Fe4MnB2P (Fmmm, no. 69), Ni_Mn, 1 in 4
functional: DFT-PBEsol
DOS near EF (about ±0.4 eV): 0.854 states/eV per atom
spin polarisation in the vicinity of the Fermi level: -24.37 %
net spin magnetisation per cell: 29.14 μ_B
largest local magnetic moment (spin contribution): 1.938 μ_B

Cu4Ni5 (I4/mmm, no. 139)
functional: BEEF-vdW
DOS near EF (about ±0.4 eV): 1.418 states/eV per atom

Au7CuAl2 (I4/mmm), (100) surface, 8.3 Å film
functional: SG4
theoretical band gap: 0.0 eV

Y2CoAg (P4/mmm), (110) surface, 4.7 Å film
functional: DFT-PBEsol
E_vac − EF: 2.9 eV

Cd2MgS2Se(100) slab (Imm2, no. 44), 8.3 Å film
functional: mTASK
E_vac − E_CBM: 2.6 eV

AgSbSe3 (C2/m, no. 12)
functional: DFT-r2SCAN
volume: 27 Å3/atom

Ga3In3As2Sb4 (Cm, no. 8), Si_Ga (site 2 of 3), 11.1% Si
functional: DFT-r2SCAN
theoretical gap between the highest occupied and lowest unoccupied levels: 0.000 eV

Al2Ir3Mn (P4/mmm, no. 123), Sn_Al, 1 in 8
functional: DFT-r2SCAN
energy of substitution: 2.6 eV

Zn2KBO3Br2 (R32, no. 155), Cd_Zn, 1 in 14
functional: DFT-r2SCAN
lattice parameter a: 4.981 Å
lattice parameter c: 28.50 Å
⟨dNN⟩ (dopant site, 3-fold coordination): 2.167 Å
volume change per atom: 1.068 %

Co2Fe2Ge(0001) slab (R-3m, no. 166), 4.1 Å film
functional: DFT-r2SCAN
DOS near EF (about ±0.2 eV): 0.650 states/eV per atom
spin polarisation in the vicinity of the Fermi level: -54.87 %
largest local magnetic moment (spin contribution): 3.184 μ_B

TaSi2C3 (I-4m2)
functional: PET-OMAD-S (machine-learned potential)
elastic constant C44: 68.25 GPa
isotropic Poisson ratio (VRH): 0.324
longitudinal sound velocity vl (polycrystalline): 6.969 km/s
vt (polycrystal): 3.555 km/s
θD from the mean sound velocity: 523.9 K

Cu2RhTa (I-4m2, no. 119), Rh_Cu⁰ (site 1 of 2), 36-atom cell, from the pure elements
functional: DFT-r2SCAN
formation energy: -1.1 eV

Zn2SrCs2Se4 (C2/m, no. 12)
functional: DFT-PBEsol
remark: doubtful
harmonic average of the effective mass of holes over crystal directions: 0.624 m0

In2ZnSc, slab cut parallel to the (001) plane, about 7 Å thick ({0001} on the underlying hexagonal axes), with Ga for the outermost In
functional: DFT-PBEsol
theoretical band gap: 0.0 eV

SnInMg2Sr(100) slab (I4mm, no. 107), 9.3 Å film
functional: r²SCAN+SOC
remark: doubtful: the k-mesh, or the interpolation on it, may be too coarse
E_vac − EF: 3.5 eV

Au6NiMg (P4/mmm, no. 123), Ag_Ni, 1 in 4
functional: DFT-r2SCAN
DOS near EF (about ±0.4 eV): 0.405 states/eV per atom

L12 Ni3Sn (Pm-3m), Ca substituting for Sn, 1 in 8
functional: r²SCAN+SOC
DOS near EF (about ±0.4 eV): 0.864 states/eV per atom

Mo2TiWSe8 (Pmm2, no. 25), Mo_i⁰, 24-atom cell
functional: r²SCAN+rVV10
maximum atomic displacement in the host lattice: 2.087 Å

Pt4Co, slab cut parallel to the (10-11) plane, about 7 Å thick ({733} on the underlying cubic axes), with Pd for the outermost Pt
functional: DFT-r2SCAN
DOS near EF (about ±0.2 eV): 1.259 states/eV per atom
spin polarisation in the vicinity of the Fermi level: -28.34 %
largest local magnetic moment (spin contribution): 2.227 μ_B

awaruite (FeNi3), Ga_Ni, 1 in 24
functional: DFT-r2SCAN
energy of substitution: -0.1 eV

Sc3SeS2 (Immm), (001) surface, 16.7 Å film
functional: optB86b-vdW
remark: doubtful: it includes the strain energy of another functional's geometry
surface energy σ: 1.4 J/m²

Ga2InB2Sb5(11-20) slab (R3m, no. 160), 8.2 Å film
functional: DFT-r2SCAN
surface energy σ: 0.4 J/m²

InZr2N(001) slab (Cmcm, no. 63), 9.2 Å film
functional: HSEsol
DOS near EF (about ±0.2 eV): 0.382 states/eV per atom

wolframite-type scandium tantalate (P2/c, no. 13), Pb_Sc, 1 in 4
functional: DFT-r2SCAN
energy of substitution: 8.2 eV

barium hexafluorozirconate (Cmme, no. 67)
functional: r²SCAN+D3(BJ)-ATM
volume: 15 Å3/atom
observed: volume = 15.02 Å³/atom (293 K, diffraction)

Sn2GaFe3 (P6/mmm, no. 191), Ga_Fe⁰, 36-atom cell, from the pure elements
functional: DFT-r2SCAN
formation energy: 1.1 eV

CuAg4(100) slab (P4/nmm, no. 129), 8.6 Å film
functional: DFT-HSE06
theoretical band gap: 0.0 eV

Mg3Hf2TaN6 (C2/m), (100) surface, 6.6 Å film
functional: DFT-PBEsol
surface energy σ: 1.4 J/m²

Al2Ga2PSbAs2 (Pm, no. 6)
functional: DFT-PBEsol
volume: 24 Å3/atom

AgCaF4 (I4/mcm, no. 140)
functional: DFT-PBEsol
formation energy from the elements: -2.5 eV per atom

AuScBaSe3(010) slab (P21/m, no. 11), 10.2 Å film
functional: DFT (LDA)
E_vac − E_CBM: 4.2 eV

Al6Cu7 (R-3m, no. 166)
functional: DFT-PBEsol
remark: without LO-TO splitting
highest-frequency Γ mode without LO–TO splitting: 408 1/cm